First-principles data

r2SCAN predicts that Sr2LuAsO6 [C2/m] has a density of 6.824 g/cm³, an average nearest-neighbour interatomic distance of 2.026 Å, a lattice parameter along the a axis of 9.750 Å, a lattice parameter b of 5.629 Å, a length of lattice vector c of 5.663 Å and a conventional unit cell angle β of 125.3 deg.
WC gives CsCl-type SnTe an electronic density of states near the Fermi level (within about 0.2 eV) of 0.700 states/eV per atom and a Fermi velocity averaged over the Fermi surface of 8.104 10⁵ m/s.
r2SCAN predicts that cubic perovskite ZrBaO3 has a lattice parameter along the a axis of 4.205 Å, a density of 6.176 g/cm³, an average nearest-neighbour interatomic distance of 2.277 Å, a shortest bond length from Zr to its first coordination sphere of 2.103 Å and a longest center-to-vertex distance in the Zr coordination polyhedron of 2.103 Å. In the lab, it shows a = 4.19 Å (cubic perovskite, 295 K, powder XRD) and a density of 6.232 g/cm³ (perovskite type, X-ray cell volume).
SevenNet-0 (machine-learned potential) gives AlAu3Mn [P21/m] a B0 of 123 GPa.
rev-vdW-DF2 predicts that SnHfS3Se [Cm] (ε_[010] = -1.6%, uniaxial) has an electronic density of states near the Fermi level (within about 0.2 eV) of 0.159 states/eV per atom, an energy difference ΔE with respect to the unstrained lattice of 1.663 meV/atom and a uniaxial stress (+ tensile, − compressive) of -1.556 GPa.
HSE06 predicts that CuAgRb2Te2 [P-6m2] has a calculated VBM–CBM gap of 1.26 eV.
PET-OMat-S (machine-learned potential) gives Al2U [Fd-3m] (ε_[001] = +2.4%, uniaxial) a volume per atom of 19.5 Å^3/atom.
HSE06 gives Cu2BaO2 [I41/amd] (+3% (001) biaxial strain) a calculated VBM–CBM gap of 2.43 eV.
SevenNet-l3i5 (machine-learned potential) gives HfGeSe4 [I41/a] a volume per atom of 23.6 Å^3/atom.
vdW-DF predicts that NbTa3O10 [Cm] (remark: doubtful) has a hole effective mass mh* harmonically averaged over directions of 2.187 m_e.
HSE12+SOC gives MgSr [Pm-3m] a volume per atom of 37.5 Å^3/atom.
MS-B86bl gives Al4RuCo3 [Im-3m] a formation energy per atom of -0.68 eV per atom.